Calculated properties

At the GGA-PBE level, the point defect Bi_Cd in cadmium pyrotantalate (Cd₂Ta₂O₇) (Fd3̄m, #227) (sublattice concentration 1/8) shows a theoretical widest band gap in the vicinity of the Fermi level of 2.118 eV and a theoretical HOMO-LUMO gap of 0.000 eV. In experiments on undoped Cd2Ta2O7 (Fd-3m), the band gap is 3.35 eV.

According to PBEsol+D3(BJ), SnSSe (Cm, #8) has a ΔE_f of -0.52 eV/atom.

At the HSE level, a two-dimensional structure of P-gold(I) bromide (3-layer slab) shows a theoretical min. direct gap of 2.611 eV.

At the DFT-LDA level, germanium monohydride (GeH) (P3̄m1, #164) shows a volume per atom of 15.9 A^3/atom.

At the r²SCAN level, the neutral point defect As_C in Nb₂CAs MAX phase (vs. pure elements, 32 atoms/cell) shows an energy of formation of 2.14 eV.

At the GGA-PBEsol level, the neutral point defect Si_C (next to 3 Ge and 1 Si) in Ge₃Si₃C₂ (P3m1, #156) (vs. pure elements, 32 atoms/cell) shows an energy of formation of -0.14 eV.

At the GGA-PBE level, a (001) film of GaAl4 (about 12 Å thick ({311} on the underlying cubic axes), with Tl for the outermost Al) shows a workfunction of 3.49 eV.

At the HSE level, the (010) surface of wolframite InTaO4 (P2/c) (11.6 Å film) shows a theoretical min. direct gap of 4.849 eV.

According to DFT-LDA, the Pb₄SnSe₅(100) surface (I4/mmm, #139) (4.3 Å thick film) has a nearest-neighbor distance averaged over all atoms of 2.774 Å, a film thickness (nucleus to nucleus) of 2.179 Å and a minimum distance between any two atoms of 2.735 Å.

According to PBE+D3(BJ), the point defect In_Nb (site 1 of 2) in monoclinic niobium ditelluride (sublattice concentration 1/9) has a density of states within about 0.4 eV of the Fermi energy of 0.458 states/eV per atom.

At the GGA-PBE level, Mn substituting for Co in fluorite-type CoSi2 (Fm-3m) (1 in 8) shows a substitution energy of 1.28 eV.

At the r²SCAN level, a neutral Zr-on-Ti antisite (site 1 of 2) in ZrTi3Si8 (Cm) (24-atom cell) shows a density of states within about 0.4 eV of the Fermi energy of 0.243 states/eV per atom.

According to r²SCAN, a (112̄0)-oriented film of ThPb (thickness: approx. 9 Å) has a workfunction of 3.20 eV.

At the GGA-PBE level, a (110)-oriented film of MnRh (around 8 angstroms thick, outermost manganese swapped out for rhenium) shows a density of states within about 0.2 eV of the Fermi energy of 1.212 states/eV per atom, a spin polarisation near the Fermi level of 12.95 % and a maximum local spin moment of 2.835 μ_B.

According to PBE+D3(BJ), δ-gallium selenide has a volume per atom of 24.6 A^3/atom. Measurements on it find a volume of 24.41 Å³/atom (diffraction).

According to GGA-PBEsol, the beta-yttrium disilicate(110) surface (10.7 Å thick film) has a nearest-neighbor distance averaged over all atoms of 1.737 Å, a film thickness (nucleus to nucleus) of 9.619 Å and a minimum distance between any two atoms of 1.619 Å.

According to vdW-DF-C09, the point defect Sn_In in copper indium oxide (CuInO₂) (P6₃/mmc, #194) (biaxial ε_∥ = -3.6% on (0001), 25% Sn) has a theoretical HOMO-LUMO gap of 0.000 eV.

According to BLYP+D3(BJ), a two-dimensional structure of Ga₄TeSeS₂ (remark: doubtful) has a CBM depth below vacuum of 4.09 eV.

At the SevenNet-0 (machine-learned potential) level, Cu3ZrZn2 (P-3m1) (remark: doubtful: the cell and its end members may not have kept one structure) shows a mixing enthalpy with respect to Pm3̄m CuZr and Pm3̄m CuZn of -75.82 meV per atom.

According to r²SCAN, Cd₃ZnTeSe₃ (Amm2, #38) has a theoretical electronic band gap of 1.05 eV.

According to PET-OMat-S (machine-learned potential), the YMn₂GeC(100) surface (Cmcm, #63) (5.6 Å thick film) has a surface energy σ of 1.78 J/m2.

At the HSE06@PBE level, GaAl₂N₃ (P3̄m1, #164) shows a theoretical electronic band gap of 4.21 eV. In the lab, GaAl2N3 (alloy, P63mc) shows a band gap of 4.87 eV (film, optical transmittance and reflectance).

At the r2SCAN+SOC level, the (0001) surface plane of germanium (Ge) (P6₃/mmc, #194) (7.4 Å thick film) shows a density of states within about 0.2 eV of the Fermi energy of 0.434 states/eV per atom.

At the GGA-PBEsol level, the point defect As_Si (next to 2 Co, 2 Ni and 6 Si) in CoNi₃Si₈ (Cmmm, #65) (12.5% As substitution) shows an a of 7.649 Å, a lattice parameter b of 10.88 Å, a c of 3.824 Å, an average bond length at the dopant site (10 nearest neighbors) of 2.592 Å and a volume change per atom of 3.713 %.

At the GGA-PBE level, the neutral point defect V_Zr in ZrNbN₂ (P6̄m2, #187) (vs. pure elements, 36 atoms/cell) shows an energy of formation of 1.73 eV.

According to DFT-LDA, the Li₄NCl(112̄0) surface (R3̄m, #166) (3.6 Å thick film) has a theoretical min. direct gap of 0.879 eV.

At the GGA-PBEsol level, the neutral point defect Fe_Bi (site 1 of 2) in LaBi₂FeO₆ (R3, #146) (periodic cell with 30 atoms) shows a mean outward displacement of first-shell atoms from the defect site of -0.213 Å and a max. displacement of host atoms of 0.383 Å.

According to HSEsol, the α-quartz silica(0001) surface (7.3 Å thick film) has an ionization energy of 9.73 eV. When SiO2 (amorphous) is measured, the ionisation energy is 9.4 eV.

At the DFT-LDA level, a (111)-oriented film of tantalum (Ta) (thickness: approx. 10 Å) shows a density of states within about 0.2 eV of the Fermi energy of 1.261 states/eV per atom.

According to GGA-PBEsol, the (100) surface of SrAu2As2 (P4/nmm) (9.0 Å film) has a nearest-neighbor distance averaged over all atoms of 2.724 Å, a film thickness (nucleus to nucleus) of 7.349 Å and a minimum distance between any two atoms of 2.576 Å.

At the SevenNet-l3i5+D3(BJ) (machine-learned potential) level, Bi2AlGaO6 (R3) shows a bulk modulus B of 132 GPa.

According to DFT-LDA, a sheet of Pt3SSe5 (Cm) (1 layer) has a cleaving energy of 0.46 J/m2.